HSE06 run on Mn2GeBr6 (space group P-31m), P-31m ordering, 33% unlike pairs finished: calculated band gap = 3.58 eV
HSE06 run on SbBPAs (space group R3m) (remark: doubtful: it includes the strain energy of another functional's geometry) finished: formation energy = 0.01 eV/atom
PBEsol run on Ni3Ga intermetallic (space group I4/mmm) finished: density = 9.222 g/cm³, mean distance to the nearest neighbour = 2.472 Å, lattice constant a = 3.634 Å, lattice constant c = 6.705 Å, mean distance from the Ni site to its 12 nearest neighbours = 2.504 Å
r2SCAN run on MnFe6 intermetallic (space group C2/m) (remark: not the ground state; doubtful: it relaxed to a cell whose proportions differ from the given one's by over 8%) finished: net magnetic moment = 2.87 μB/atom
PBEsol run on Ba2CaOsO6 (space group I4/m) (remark: not the ground state) finished: density = 6.970 g/cm³, lattice constant a = 5.872 Å, lattice constant c = 8.304 Å, mean distance from the Os site to its 6 nearest neighbours = 1.913 Å
rMS-RPBEl run on CoN (cobalt mononitride) (space group F-43m) finished: density of states within about 0.2 eV of the Fermi level = 0.747 states/eV per atom, mean Fermi velocity = 4.779 10⁵ m/s
PET-MAD-S 1.6 (machine-learned potential) run on Hg4CdZn2STe6 (space group Cm) finished: formation energy = -0.37 eV/atom
MACE-MPA-0 (machine-learned potential) run on LiZn2ScO4 (lithium zinc scandium oxide) (space group I-42m) finished: formation energy = -2.27 eV/atom
PET-OMat-S (machine-learned potential) run on Sc2OsPd (space group P4/mmm), on the lattice of Sc2OsNi finished: shear modulus (Hill average) = 71.76 GPa, Young's modulus (Hill average) = 188.5 GPa, elastic constant C11 = 270.7 GPa, elastic constant C12 = 117.2 GPa, elastic constant C13 = 121.0 GPa, elastic constant C33 = 257.9 GPa
N12 run on NiSi2 (nickel disilicide) (space group Pnnm) finished: formation energy = -0.40 eV/atom; vs measured: NiSi2 (Fm-3m): formation enthalpy -86.5 kJ/mol (298 K)
r2SCAN run on Hf2Ni12Si7 (hafnium nickel silicide) (space group P-3) finished: formation energy = -0.63 eV/atom
LDA run on C28H14O6 (space group P21/c) finished: calculated band gap = 0.37 eV
r2SCAN run on D022 Pd3Nb (space group I4/mmm), +2.4% isotropic strain within the (001) plane finished: lattice constant a = 3.999 Å, lattice constant c = 7.817 Å, density = 10.95 g/cm³, mean distance to the nearest neighbour = 2.796 Å, shortest distance from Nb to its first shell of neighbours = 2.796 Å, longest distance from Nb to its first shell of neighbours = 2.827 Å; vs measured: unstrained Pd3Nb (I4/mmm): a = 3.87, c = 7.96 Å (diffraction)
r2SCAN+D3(BJ) run on ZrTe5 (zirconium pentatelluride) (space group Cmcm), +1.5% [001] uniaxial strain, lateral dimensions fixed finished: energy relative to the unstrained cell = 1.541 meV/atom, uniaxial stress, positive in tension = 0.946 GPa
PBEsol+DMFT run on Ni5GaP (space group P4/mmm), +1% biaxial strain in the (100) plane finished: largest lasting moment of a d shell in the paramagnet = 0.037 μB, largest instantaneous moment of a d shell = 0.994 μB, mass enhancement of the quasiparticles = 1.339
LDA run on CuOF (space group C2/m) finished: density of states within about 0.2 eV of the Fermi level = 0.871 states/eV per atom, largest spin moment on one atom = 0.000 μB
r2SCAN run on cubic zinc telluride finished: density = 5.613 g/cm³, mean distance to the nearest neighbour = 2.647 Å, lattice constant a = 6.112 Å, shortest distance from Zn to another atom = 2.647 Å; vs measured: density 5.65 g/cm³, a = 6.104 Å (zincblende, 298 K)
LDA (VWN) run on NdSH (space group P4/nmm) finished: largest spin moment on one atom = 3.053 μB
r2SCAN run on Fe5Ni7 intermetallic (space group Cmmm) finished: net magnetic moment = 1.59 μB/atom
PBEsol run on CaCoIn intermetallic (space group Pnma), pressure: 0.5 GPa finished: calculated band gap = 0.00 eV
HISS run on NbAu intermetallic (space group Pnma) finished: density of states within about 0.4 eV of the Fermi level = 0.537 states/eV per atom
r2SCAN-L run on Ba5SrTi4O14 (barium strontium titanium oxide) (space group Amm2) (remark: doubtful) finished: hole mass (harmonic mean over directions) = 1.493 m_e
mBJ run on ZrHf2SiO8 (space group P-42m) finished: onset of strong absorption (10 per μm) = 6.296 eV, reflectance at 589 nm = 11.00 %, refractive index at 589 nm = 1.993, extinction coefficient at 589 nm = 0.000, refractive index at 193 nm = 2.646, extinction coefficient at 193 nm = 0.254
OFR2 run on Ti3NO2 (space group P-3m1) finished: density of states within about 0.2 eV of the Fermi level = 0.535 states/eV per atom